With PET-OMat-S (machine-learned potential), we obtain for CdBeSSe in Pmn21 an atomic volume of 21.3 Å3/atom.
Calculations on Si3C in P6_3mc with GGA-PBEsol yield an atomic volume of 14.5 Å3/atom.
Calculations on HgZn2S2Te in Imm2 with BEEF-vdW yield an atomic volume of 25.7 Å3/atom.
With GGA-PBEsol, we obtain for NaAuBaSe2 in P2/c an atomic volume of 29.0 Å3/atom.
With HSE, we obtain for Nb4Ni in C2/m an atomic volume of 16.4 Å3/atom.
Experimentally, GaAsO4 (P3121) has a volume of 13.61 Å³/atom (173 K, diffraction). With DFT-LDA, we obtain for gallium(III) arsenate in I-4 an atomic volume of 15.6 Å3/atom.
Calculations on Si2GeC in P-4m2 with HSE yield an atomic volume of 15.0 Å3/atom.
Experiment gives GaAs (F-43m) a volume of 22.59 Å³/atom (diffraction). With r²SCAN, we obtain for SC16 GaAs in Pa-3 an atomic volume of 21.1 Å3/atom.
With PET-OMAD-S (machine-learned potential), we obtain for In2Sc3P2N3 in C2/m an atomic volume of 15.4 Å3/atom.
Calculations on CdAs2 in I4122 (-0.75% uniaxial strain along [110]) with r²SCAN yield an atomic volume of 25.3 Å3/atom.
Calculations on ordered ZnSe0.6S0.2Te0.2 in Cm (+2% biaxial strain in the (001) plane) with DFT-LDA yield an atomic volume of 22.5 Å3/atom.
Measurements on unstrained YN (Fm-3m) find a volume of 14.65 Å³/atom (diffraction). With PET-OMAD-S (machine-learned potential), we obtain for rocksalt yttrium(III) nitride in Fm-3m (-3% uniaxial strain along [001]) an atomic volume of 14.0 Å3/atom.
With GGA-PBEsol, we obtain for Hg4SSeTe2 in R3m an atomic volume of 30.9 Å3/atom.
With SG4, we obtain for CaPdNiP2 in I-4m2 an atomic volume of 15.1 Å3/atom.
Calculations on hydrogen fluoride in Cmc2_1 (at 1 GPa) with r²SCAN+D4 yield an atomic volume of 7.9 Å3/atom.
Calculations on Ga4SnSb2Te in I-42m with r²SCAN+rVV10+SOC yield an atomic volume of 29.0 Å3/atom.